Simulation summary

| Formula | Space group | Case | Method | Remark | Result | measured |
|---|---|---|---|---|---|---|
| LiBe2PbGe | P4/nmm | (100) surface, 3.9 Å film | GGA-PBE | - | computed E_gap 0.00 eV | - |
| (001) ordered Sc0.5Al0.5N surface | I4_1/amd | 6.3 Å film | GGA-PBEsol | - | EA 2.41 eV | - |
| TaNbC | P3m1 | - | GGA-PBEsol | - | mean density of states in a window of roughly ±0.2 eV centred on EF 0.304 states/eV per atom; isotropic shear modulus μ (Hill approximation) 125.3 GPa; modulus of elasticity (Hill average) 322.9 GPa; elastic tensor component C11 465.8 GPa; elastic tensor component C12 158.8 GPa; elastic tensor component C13 139.3 GPa | - |
| (11-20) Al3SbAs2 surface | P3m1 | 6.3 Å film | HSE06@PBE | - | EA 4.75 eV | - |
| EuAl4 | I4/mmm | - | PET-OMat-S (machine-learned potential) | - | ΔEf -0.30 eV atom⁻¹ | - |
| GeSiO4 | I-4 | - | r²SCAN | - | unit-cell edge length a 4.968 Å; unit cell dimension c 7.455 Å | - |
| Mg2Sc | P63/mmc | - | GGA-PBEsol | - | ΔEf 0.03 eV atom⁻¹ | - |
| AlSb | - | (110) film, about 9 Å thick, with P for the outermost Sb | GGA-PBEsol | - | ionization energy 5.10 eV | - |
| ordered Na0.5Li0.5Ta0.5Nb0.5O3 | R3 | neutral native Li interstitial (Li_i), 40-atom cell | HSE03 | doubtful: the moment doesn't fit the electron count, so bands are partly filled on this k-mesh | computed largest energy gap near the Fermi level 3.760 eV; computed energy gap between occupied and unoccupied states 0.000 eV; net spin magnetic moment per cell 0.750 μ_B; highest spin moment of any atom 0.123 μ_B | - |
| theta-Al2Cu | I4/mcm | Ag substituting for Cu (Ag_Cu), 1 in 8 | AM05 | - | mean density of states in a window of roughly ±0.4 eV centred on EF 0.344 states/eV per atom | - |
| MnS | R-3m | Cu substituting for Mn (Cu_Mn), 1 in 14 | GGA-PBEsol | - | unit-cell edge length a 3.555 Å; unit cell dimension c 8.612 Å; mean distance between the dopant and its 6 nearest neighbours 2.469 Å; ΔV_atom/V_atom -1.446 % | - |
| (110) PtPdZn2 surface | Pmmm | 6.6 Å film | PET-MAD-S 1.6 (machine-learned potential) | - | specific surface energy 1.38 J/m² | - |
| wurtzite AlN | P6_3mc | neutral H interstitial defect (H_i), 36-atom cell, N-rich | GGA-PBE | - | ΔEf 2.84 eV | - |
| CsRb5O6 | Imm2 | - | GGA-PBEsol | - | volume 22.3 Å³/atom | - |
| (11-20) PbSnSSe surface | R3m | 6.4 Å film | GGA-PBE | - | specific surface energy 0.35 J/m² | - |
| GeBi2Te4 | R3m | two-dimensional (2D) nanosheet, 2 layers | DFT-LDA | - | cleaving energy 0.39 J/m² | - |
| K3ClI2 | P-3m1 | S substituting for I, 1 in 8 | HSE | - | net spin magnetic moment per cell 1 μ_B; highest spin moment of any atom 0.512 μ_B | - |
| B1 NaCl | - | neutral O interstitial defect (O_i), 32-atom cell, Cl-rich | GGA-PBE | - | ΔEf 1.27 eV | - |
| CdCr2S4 | I4_1/amd | - | HSE | - | computed largest energy gap near the Fermi level 1.962 eV; computed energy gap between occupied and unoccupied states 1.962 eV; highest spin moment of any atom 3.135 μ_B | CdCr2S4 (normal cubic spinel, Fd-3m): ordered moment 3 μB (single crystal, for Cr, 2 K, SQUID magnetometry); CdCr2S4 (spinel, Fd-3m): optical gap 1.6 eV (298 K) |
| face-centered cubic Ti | - | neutral H interstitial defect (H_i), 27-atom cell | GGA-PBEsol | - | largest displacement of a host atom 0.033 Å | - |
| (100) Ga2AlPAs2 surface | I-4m2 | 5.9 Å film | HSE06@PBE | - | computed direct band gap 1.323 eV | - |
| SrHfBi4Sb2 | P-4m2 | - | GGA-PBEsol | - | ΔEf -0.21 eV atom⁻¹ | - |
| SiGe5P6 | - | sheet | revTPSS | - | alloy formation energy referenced to the corresponding GeP and SiP sheets 2.216 meV per atom | - |
| diamond-cubic Ge | Fd-3m | - | GFN1-xTB (tight binding) | - | bulk modulus B0 70 GPa | bulk modulus 75 GPa (diamond, single crystal, adiabatic) |
| Al5GaN6 | P31m | (10-10) surface, 9.4 Å film | HSE06@PBE | - | EA 2.66 eV | - |
| Zn2Al5 | C2/m | - | GGA-PBE | - | mean density of states in a window of roughly ±0.4 eV centred on EF 0.375 states/eV per atom | - |
| NbWS2Se2 | P-6m2 | Cl substituting for Se (Cl_Se), 25% Cl | GFN1-xTB (tight binding) | - | mean density of states in a window of roughly ±0.4 eV centred on EF 0.395 states/eV per atom | - |
| ordered Mg0.5Zn0.5Se | P-4m2 | Fe substituting for Mg (Fe_Mg), 1 in 8 | GGA-PBE | - | unit-cell edge length a 4.120 Å; unit cell dimension c 5.877 Å; mean distance between the dopant and its 4 nearest neighbours 2.470 Å; ΔV_atom/V_atom -0.964 % | - |
| ordered Sn0.5Ge0.5S0.5Te0.5 | R3m | - | r²SCAN+rVV10 | doubtful: the gap is so narrow that the bands may be inverted | me* 0.12 m0 | - |
| (100) ordered Cs0.5Rb0.5O surface | Imm2 | 6.3 Å film | HSE06@PBE | - | EA 1.10 eV | - |
| PdTa2S2Se4 | C2/m | sheet, 2 layers | PBE+D3(BJ) | - | workfunction 5.28 eV | - |
| (001) rock-salt PbSe surface | - | 6.2 Å film | r²SCAN | - | EA 2.91 eV | PbSe (Fm-3m): electron affinity 4.2 eV |